| Compound | Space group | Case | expt. | Functional | Remark | Mean atomic volume [A^3/atom] |
|---|---|---|---|---|---|---|
| NaBe2Ge2 | P4/nmm | - | - | PET-OMAD-S (machine-learned potential) | - | 15.2 |
| GeTiO4 | Cmmm | - | - | rigid-ion Morse (force field) | - | 9.9 |
| TiSO5 | Pnma | - | volume = 12.95 Å³/atom (298 K, diffraction) | PBEsol | - | 13.7 |
| trigonal Al4ZrC4 | P-3m1 | - | - | SevenNet-0 (machine-learned potential) | - | 12.0 |
| cubic Au4OS | P-43m | - | - | PBEsol | - | 20.1 |
| tetragonal LiLaVO4 | P4/nmm | - | - | PBE+U | - | 12.6 |
| antiperovskite Sr3PbO | - | - | volume = 27.32 Å³/atom (diffraction) | PBEsol | - | 26.8 |
| rhombohedral BiSbTe3 | R3m | - | - | MACE-MPA-0+D3(BJ) (machine-learned potential) | - | 32.7 |
| GeSiO4 | Cmmm | +1% uniaxial strain along [001] | - | PBEsol | - | 8.7 |
| orthorhombic bismuth selenobromide | Pnma | - | - | PET-OMat-S+D3(BJ) (machine-learned potential) | - | 29.3 |
| trigonal ordered Sn0.25Si0.75O2 | P3m1 | - | - | SevenNet-l3i5 (machine-learned potential) | - | 19.8 |
| tetragonal WRhCo2 | P4/mmm | - | - | PBE | - | 12.6 |
| SiC | I-4m2 | - | SiC (R3m): volume = 10.36 Å³/atom (diffraction) | PBEsol | - | 10.6 |
| Pb2GeSiO8 | Cmm2 | - | - | PBEsol | - | 11.2 |
| cubic indium suboxide | Pn-3m | - | - | AM05 | - | 22.1 |
| hexagonal manganese diboride | P6/mmm | - | volume = 7.93 Å³/atom (diffraction) | PBE | not the ground state | 7.6 |